{"formula": "Ge6 Hf1 Ni6", "sg": "P6/mmm, No. 191", "case": "(0001) plane strained biaxially by +1.5%", "xc": "LDA", "DOS within ~0.4 eV of EF [states/eV per atom]": 0.589}
{"formula": "C5 Ta3 W2", "sg": "R-3m, No. 166", "xc": "PET-OMAD-S (machine-learned potential)", "C44 [GPa]": 194.6, "νH": 0.307, "polycrystalline longitudinal elastic wave velocity vl [km s⁻¹]": 5.878, "polycrystalline transverse sound velocity [km s⁻¹]": 3.104, "Debye temperature from elastic constants [K]": 469.3}
{"formula": "Al5 Co1 Ni4", "sg": "P3m1, No. 156", "xc": "LDA", "magnetization M [μB/atom]": 0.10}
{"formula": "C1 W1", "sg": "P4/nmm, No. 129", "xc": "PBEsol", "DOS within ~0.2 eV of EF [states/eV per atom]": 0.451, "mean Fermi velocity ⟨vF⟩ [10⁵ m/s]": 7.500}
{"formula": "SrBa2PbTe4", "sg": "P2/m", "xc": "HSE06", "V/N [Å³/atom]": 39.8}
{"formula": "C20H14N2", "sg": "P-1", "experiment": "volume = 9.28 Å³/atom (296 K, diffraction)", "xc": "PET-OMat-S+D3(BJ) (machine-learned potential)", "V/N [Å³/atom]": 9.3}
{"formula": "Ag1 Mg1 Pd1 Zr1", "sg": "F-43m, No. 216", "case": "in the unit cell of MgZrPdZn", "xc": "MS-B86bl", "calculated band gap [eV]": 0.00}
{"formula": "Co2 Ga1 Ni1", "sg": "P4/mmm, No. 123", "case": "parallel (FM) spin order", "xc": "TM", "DOS within ~0.4 eV of EF [states/eV per atom]": 0.971, "spin polarization P close to the Fermi level [%]": -67.55, "maximum atom-resolved spin moment [μ_B]": 1.510}
{"formula": "Fe5 Ni1 Pt4", "sg": "Pmmm, No. 47", "case": "(001) plane strained biaxially by +3.6%", "xc": "v2-sregTM", "DOS within ~0.2 eV of EF [states/eV per atom]": 0.664, "spin polarization P close to the Fermi level [%]": -43.93, "maximum atom-resolved spin moment [μ_B]": 3.006}
{"formula": "Al1 Co1 Mn6", "sg": "P4/mmm, No. 123", "xc": "SevenNet-l3i5 (machine-learned potential)", "GH [GPa]": 64.32, "Young's modulus (Voigt–Reuss–Hill average) [GPa]": 162.4, "C11 [GPa]": 142.1, "C12 [GPa]": 81.12, "C13 [GPa]": 105.8, "C33 [GPa]": 184.5}
{"formula": "FeSi", "sg": "P21/c", "experiment": "FeSi (phase not stated): saturation moment per atom = 0.1 μB (5 K, disordered alloy, per Fe atom, magnetisation measurements)", "xc": "r²SCAN", "magnetization M [μB/atom]": 0.48}
{"formula": "Pb2Cd3Se3Te2", "sg": "R3m", "xc": "r²SCAN", "calculated band gap [eV]": 1.23}
{"formula": "SrCu2O2", "sg": "I41/amd", "case": "+2% biaxial strain in the (001) plane", "xc": "PET-OMat-S (machine-learned potential)", "V/N [Å³/atom]": 15.4}
{"formula": "Al6 As5 Sb1", "sg": "Pm, No. 6", "xc": "v2-sregTM", "reciprocal of the direction-averaged inverse hole effective mass [m₀]": 0.294, "median photon energy of the optical transitions [eV]": 4.383}
{"formula": "Au2 Gd2 In1", "sg": "P4/mbm, No. 127", "xc": "MACE-MPA-0 (machine-learned potential)", "heat of formation [eV per atom]": -0.81}
{"formula": "C1 O2", "sg": "Fm-3m, No. 225", "xc": "WC", "remark": "doubtful: it includes the strain energy of another functional's geometry", "heat of formation [eV per atom]": 2.20}